PBE predicts that a nanosheet of TaPtS4 (remark: doubtful) has a near-Fermi-level density of states (DOS, window half-width ≈ 0.4 eV) of 0.458 states/eV per atom. PBE predicts that a nanosheet of lanthanum tritelluride has a vacuum work function of 5.07 eV. r²SCAN+D3(BJ) gives a (100)-oriented surface of tetragonal Zr3Si (P42/n) (10.9 Å thick) a near-Fermi-level density of states (DOS, window half-width ≈ 0.2 eV) of 1.015 states/eV per atom. MACE-MPA-0 (machine-learned potential) gives a (11-20)-oriented surface of hexagonal barium monosulfide (P63/mmc) (6.6 Å thick) a surface energy σ of 0.62 J/m². WC gives a (010)-oriented surface of orthorhombic PdNiSi2 (Pmn21) (5.4 Å thick) (remark: doubtful: it includes the strain energy of another functional's geometry) a surface energy σ of 2.01 J/m². PBE+D3(BJ) gives a neutral bismuth-on-antimony antisite (site 2 of 3) in monoclinic BiSb3Se2Te4 (Cm) (30-atom supercell, elemental reference states) an E_f of -0.27 eV. PET-OMat-S (machine-learned potential) gives hcp Pt (P63/mmc) an atomic volume of 15.7 Å³ per atom. Experiment gives Pt (Fm-3m) a volume of 15.08 Å³/atom (diffraction). PBEsol gives a substitutional arsenic atom in lonsdaleite-type elemental tin (substitution level 1/36) a near-Fermi-level density of states (DOS, window half-width ≈ 0.4 eV) of 0.212 states/eV per atom. PBEsol predicts that orthorhombic Pd4Co2Si3 (Amm2) has an atomic volume of 12.8 Å³ per atom. LDA predicts that a (110)-oriented surface of orthorhombic KFe2S3 (Cmcm) (20.0 Å thick) (remark: doubtful) has a theoretical band gap E_g of 0.00 eV. PBE gives a nitrogen-for-oxygen substitution in η-Zr4Pd2O (substitution level 1/4) a near-Fermi-level density of states (DOS, window half-width ≈ 0.4 eV) of 0.952 states/eV per atom. PBEsol predicts that a sheet of Al4PN3 has a VBM depth below vacuum of 4.93 eV. PBEsol gives a neutral vacant aluminum site in orthorhombic GaAl2As3 (Imm2) (periodic cell with 30 atoms) an average outward movement of the atoms coordinating the defect site of -0.256 angstrom and a maximum displacement of a host atom from its unrelaxed position of 0.302 angstrom. PBEsol gives a (11-20)-oriented surface of rhombohedral GaAlO3 (R3c) (9.8 Å thick) a theoretical band gap E_g of 2.28 eV. Measurements on GaAlO3 (alloy, R-3c) find a band gap of 6.45 eV (film, XPS energy-loss onset). revPBE gives a (001)-oriented surface of orthorhombic W2MoSi6 (C222) (19.8 Å thick) (remark: doubtful: it includes the strain energy of another functional's geometry) a surface energy σ of 1.85 J/m². rVV10 predicts that a sheet of GePtS2Se2 (P2/m) (1 layer) has a theoretical smallest direct gap of 1.276 eV.